{"formula": "Ta2O5 (tantalum(V) oxide)", "sg": "Cmmm", "case": "(010) facet, 13.1 Å thin film", "expt.": "Ta2O5 (phase not stated): electron affinity 3.3 eV", "xc": "HSE06@PBE", "electron affinity χ [eV]": 4.05}
{"formula": "1T-HfS2", "sg": "P-3m1", "case": "sheet, 4 layers", "xc": "PBE+D3(BJ)", "cleavage energy [J m-2]": 0.42}
{"formula": "3R-WS2", "sg": "R3m", "expt.": "optical gap 2.07 eV (3R)", "xc": "LDA", "calculated max. energy gap near EF [eV]": 0.839, "calculated energy gap between occupied and unoccupied states [eV]": 0.839}
{"formula": "2H-molybdenum ditelluride", "sg": "P6_3/mmc", "case": "nanosheet, layer count 3", "expt.": "MoTe2 (P63/mmc): electron affinity 4.14 eV (film, 5.6 nm, UPS valence edge combined with the Tauc gap)", "xc": "PBE0@PBE", "electron affinity χ [eV]": 3.37}
{"formula": "Mo3S4SeTe", "sg": "Cm", "case": "neutral Te_i center, relative to the pure elements, supercell of 27 atoms", "xc": "r²SCAN+D3(BJ)", "defect formation enthalpy ΔHf [eV]": 4.93}
{"formula": "(11-20) Al2GaP3 surface", "sg": "P3m1", "case": "7.7 Å thin film", "xc": "PBE", "electron affinity χ [eV]": 4.33}
{"formula": "(010) PdPtSi2 surface", "sg": "Pmc2_1", "case": "12.2 Å thin film", "xc": "PBE", "average distance from each atom to its closest neighbor [Å]": 2.417, "slab thickness between the outermost nuclei [Å]": 10.93, "shortest interatomic distance [Å]": 2.380}
{"formula": "t-tellurium", "case": "I_Te center, on 1 of 27 sublattice sites", "xc": "LDA", "remark": "doubtful: it includes the strain energy of another functional's geometry", "substitution energy E_sub [eV]": -0.25}